According to DFT-HSE06, Gd3S2F4 [I4/mmm, #139] (+1.5% [001] uniaxial strain) has a net moment of 2.34 μB/atom.

According to DFT-PBEsol, CoRu2Sb [Fm-3m, #225] ((111) biaxial strain, ε = +2%) has a net moment of 0.69 μB/atom.

At the v2-sregTM level, Mn3Co4Ga [I4/mmm, #139] shows a net moment of 1.51 μB/atom.

At the rMS-RPBEl level, VPb2 [P6222, #180] (remark: not the ground state) shows a net moment of 1.04 μB/atom.

At the DFT-r2SCAN level, Fe3Pt8 [C2/m, #12] shows a net moment of 1.14 μB/atom.

At the TM level, Cs2CuNiCl6 [P-3m1, #164] shows a net moment of 0.30 μB/atom.

According to DFT-HSE06, Fe6Sc2N [P4/mmm, #123] (lattice fixed to that of Fe6Ga2N) has a net moment of 1.00 μB/atom.

At the DFT-r2SCAN level, RhPtNiGa [F-43m, #216] ((110) biaxial strain, ε = +2.25%) shows a net moment of 0.31 μB/atom.

At the DFT (LDA) level, Fe5BSi2 [I4/mcm, #140] shows a net moment of 0.93 μB/atom.

When NpN (NaCl type, Fm-3m) is measured, the saturation moment per atom is 0.7 μB (extrapolated to 0 K). At the DFT-r2SCAN level, neptunium nitride [P63/mmc, #194] shows a net moment of 1.99 μB/atom.

According to r2SCAN+rVV10, HfVS3Te [P3m1, #156] ((0001) biaxial strain, ε = -3%) has a net moment of 0.23 μB/atom.

According to PBEsol+SOC, DyCuNiGe2 [I-4m2, #119] has a net moment of 0.93 μB/atom.

Experimentally, Co0.5Mn0.5B (alloy, Pnma) at ambient pressure has a saturation moment per atom of 0.4245 μB (VSM). At the DFT-HSE06 level, MnCoB2 [Pmc21] (at 4 GPa) (remark: doubtful: the cell isn't fully relaxed) shows a net moment of 1.17 μB/atom.

According to DFT-r2SCAN, MnFe4Pd2Ni [P4/mmm, #123] (+1.2% [100] uniaxial strain) has a net moment of 2.13 μB/atom.

According to DFT-PBEsol, Co2PdFe9 [P4/mmm, #123] has a net moment of 2.27 μB/atom.

According to DFT-r2SCAN, FeCoPtNi5 [Pmm2, #25] has a net moment of 1.10 μB/atom.

At the DFT-PBEsol level, Nb2CrFe3 [P63/mmc] shows a net moment of 0.28 μB/atom.

According to GAM, Fe4Co3Ni [Pmmm, #47] has a net moment of 2.27 μB/atom.

At the WC level, TiMn2 [Fd-3m, #227] (↑↑↓↓) shows a net moment of 0.00 μB/atom.

At the DFT-r2SCAN level, Mn2CrSi [I4/mmm, #139] (remark: doubtful: it relaxed to a cell whose proportions differ from the given one's by over 8%) shows a net moment of 0.49 μB/atom.

At the DFT-PBEsol level, Mn5ZnGa4 [P4/mmm, #123] ((001) biaxial strain, ε = +0.8%) shows a net moment of 1.23 μB/atom.

According to WC, MnNi6In [P4/mmm, #123] (lattice fixed to that of MnPd6In) has a net moment of 0.76 μB/atom.

At the DFT-PBEsol level, CsCoS2 [Immm, #71] ((100) biaxial strain, ε = -2.25%) shows a net moment of 0.15 μB/atom.

According to vdW-DF-cx, HfMn2Ga5 [I4/mmm] (spins ferromagnetic) has a net moment of 0.63 μB/atom.

At the Hartree-Fock level, CrAlF6 [Fm-3m, #225] shows a net moment of 0.38 μB/atom.

At the DFT-PBEsol level, RuPtCoAl3 [P4mm, #99] ((001) biaxial strain, ε = +3%) shows a net moment of 0.05 μB/atom.

At the v2-sregTM level, Mn2Ni2PdCu [I4mm, #107] shows a net moment of 1.53 μB/atom.

At the DFT-r2SCAN level, FeNiMn2O6 [R3] (on the lattice of FeNiTi2O6) shows a net moment of 1.21 μB/atom.

According to DFT-HSE06, FeRh2S4 [P-1] (+2% uniaxial strain along [001]) has a net moment of 0.00 μB/atom.

According to DFT-HSE06, ZrCo5 [F-43m, #216] (-2.4% [111] uniaxial strain) has a net moment of 1.29 μB/atom.

At the DFT-PBEsol level, iron telluride [I4/m, #87] shows a net moment of 0.86 μB/atom.

At the DFT-PBEsol level, Fe10InSn [C2/m, #12] shows a net moment of 1.81 μB/atom.